* RhNiCu2Al4 (Imm2): DFT (r2SCAN) density 6.477 g/cm3, mean nearest-neighbor separation 2.530 Å, a-axis length 5.869 Å, unit cell dimension b 5.883 Å, unit cell dimension c 11.78 Å
* Sr2Y2O5 (P4/mmm): MS2 strong optical absorption onset E_onset at 10 μm⁻¹ 4.442 eV, power reflection coefficient at 589 nm 11.88 %, index of refraction at 589 nm 2.052, absorption index k at 589 nm 0.000, index of refraction at 193 nm 2.077, absorption index k at 193 nm 1.145
* ZrNi2Si2 (I4/mmm), +1% biaxial strain in the (001) plane: rVV10 calculated band gap Eg 0.0 eV
* La3YLu2O9 (P3m1), -1% biaxial strain in the (10-10) plane: DFT-PBEsol cell volume per atom 14 Å³ per atom
* V5S8 (C2/m), +0.5% biaxial strain in the (100) plane: DFT-PBEsol net magnetic moment μ 0.1 μB per atom
* CaCoAgSi2 (I-4m2): DFT-PBEsol lowest q = 0 optical phonon frequency ν_opt (minus sign if imaginary) 135.2 cm⁻¹
* Co3Ni3Cu (Cm), on the lattice of Co3Pt3Cu: hybrid DFT (HSE06) net magnetic moment μ 1.4 μB per atom
* Ca2AuO2I (R-3m): DFT (r2SCAN) median of the energy distribution of optical transitions 7.024 eV
* TaS2 (R-3m), -3% uniaxial strain along [11-20]: DFT (LDA) density of states N(E) averaged over approximately EF ± 0.2 eV 0.456 states/eV per atom, average band velocity magnitude at EF 5.654 10⁵ m/s, strain energy Es 9.927 meV per atom, longitudinal stress in uniaxial tension (+) or compression (−) -5.670 GPa
* Th3P4-type trihafnium tetranitride, -1.5% biaxial strain in the (110) plane: DD-r2SCANH+SOC calculated lowest direct band-gap energy E_dir 1.810 eV; vs experiment: unstrained Hf3N4 (cubic Th3P4 type, I-43d): band gap 1.8 eV (nearly direct; spectroscopy combined with theory, soft X-ray spectroscopy)
* Nb2SnTe6 (C2/m): rev-vdW-DF2 formation energy from the elements -0.2 eV atom⁻¹
* CH4N2Se (P2_12_12), at 2 GPa: rVV10 electron effective mass 1.18 m₀
* Pb6IrO (P-31m): SevenNet-l3i5 (machine-learned potential) lowest q = 0 optical phonon frequency ν_opt (minus sign if imaginary) -52.21 cm⁻¹
* InAl2NAs2 (P3m1): DFT (r2SCAN) a-axis length 3.799 Å, unit cell dimension c 19.23 Å, density 4.597 g/cm3, mean nearest-neighbor separation 2.260 Å
* Ti3S3Se2Te (P3m1): r2SCAN+D3(BJ) formation energy from the elements -1.4 eV atom⁻¹
* CsCl-type RhIn (Pm-3m), -0.5% biaxial strain in the (110) plane: DFT (LDA) density of states N(E) averaged over approximately EF ± 0.2 eV 0.630 states/eV per atom, average band velocity magnitude at EF 3.674 10⁵ m/s
* TiHf2VO8 (C222), +1% biaxial strain in the (100) plane: HSE12 maximum atom-resolved spin moment 0.882 Bohr magnetons
* MgTi3Ru4 (R-3m), on the lattice of MgTi3Fe4: DFT-PBEsol elastic stiffness coefficient c33 492.9 GPa, elastic stiffness coefficient c44 138.2 GPa, Hill-averaged Poisson ratio 0.328, longitudinal sound speed in the polycrystalline material 7.387 km s⁻¹, vt (polycrystal) 3.734 km s⁻¹, Debye temperature ΘD from the average sound velocity 536.3 K
* Pb5MgSe3S3 (P4/mmm): hybrid DFT (HSE06) cell volume per atom 27 Å³ per atom
* BeAs2 (C2/c), at 4 GPa: DFT (r2SCAN) calculated band gap Eg 0.6 eV
* V2Cr3Fe (R-3m): MACE-MPA-0 (machine-learned potential) cell volume per atom 12 Å³ per atom
* TaRuFeIn (F-43m): MACE-MPA-0 (machine-learned potential) longitudinal sound speed in the polycrystalline material 5.310 km s⁻¹, vt (polycrystal) 2.825 km s⁻¹, Debye temperature ΘD from the average sound velocity 376.9 K
* Hg2Mg2S3Te (P4mm), on the lattice of Hg2Cd2S3Te: r2SCAN-L density of states N(E) averaged over approximately EF ± 0.2 eV 0.171 states/eV per atom
* copper germanium selenide (Cc): hybrid DFT (HSE06) calculated band gap Eg 0.5 eV; vs experiment: band gap 0.81 eV (300 K, optical absorption edge)